Computed values

formula; symmetry; case; experiment; theory; remark; result
PbTiAs2O8; P-3; -; -; PBEsol; -; "volumetric mass density 5.471 g/cc; average distance from each atom to its closest neighbor 1.820 Å; a-axis length 5.099 Å; cell length c 7.183 Å; mean Pb-site bond distance (CN = 12) 2.899 Å"
FeBi6O12; R-3; -; -; r2SCAN; -; magnetic moment per atom 0.2 μ_B/atom
wolframite nickel tungsten oxide; -; -; ordered moment = 2.25 μB (single crystal, for Ni, single-crystal neutron diffraction); vdW-DF2; -; "largest single-site spin moment (m_max) 1.572 μ_B; 50th-percentile optical transition energy 4.229 eV"
NiAlO3; R3c, no. 161; -; -; MGGAC; -; "near-Fermi-level density of states (DOS, window half-width ≈ 0.2 eV) 0.182 states/eV per atom; spin polarization ratio near the Fermi energy 100 %; largest single-site spin moment (m_max) 1.018 μ_B"
Sc6SeTe8; P3m1; -; -; r2SCAN+rVV10; -; calculated band gap 0.7 eV
ZnEuSbF; P4/nmm, no. 129; -; -; SevenNet-0 (machine-learned potential); -; formation energy per atom -1.7 eV/atom
BiCsSSe; R3m, no. 160; -; -; LDA; -; mean atomic volume 30 Å³/atom
ordered Mg0.25Hg0.75S; R3m, no. 160; uniaxial strain ∥ [1-100]: -1%; -; r2SCAN; -; calculated Eg (direct) 0.328 eV
In2Ir3Sc2; R3m, no. 160; -; -; optB88-vdW; -; near-Fermi-level density of states (DOS, window half-width ≈ 0.2 eV) 0.628 states/eV per atom
CO2 (carbon dioxide); P42/mnm, no. 136; -; CO2 (Pa-3): volume = 14.82 Å³/atom (150 K, diffraction); optB88-vdW; -; mean atomic volume 14 Å³/atom
FeNi3; P63/mmc, no. 194; -; Fe0.25Ni0.75 (Pm-3m): saturation moment per atom = 1.22 μB (single crystal, 300 K, atomically ordered, volume magnetization); HSE06; -; magnetic moment per atom 1.4 μ_B/atom
Co3Nb2Si Laves phase; -; -; -; PET-OMat-S (machine-learned potential); -; mean atomic volume 13 Å³/atom
TiW2Mo4Al; R3m; -; -; EAM (force field); -; mean atomic volume 16 Å³/atom
CH6BF4N3; R3m, no. 160; at a pressure of 4 GPa; -; GAM; -; electron band mass 2.17 m_e
Al3Ni2Ru; P-3m1, no. 164; -; -; HISS; -; mean atomic volume 12 Å³/atom
Ru5Cr; Cmmm, no. 65; -; -; r2SCAN; doubtful: it includes the strain energy of another functional's geometry; formation energy per atom 0.2 eV/atom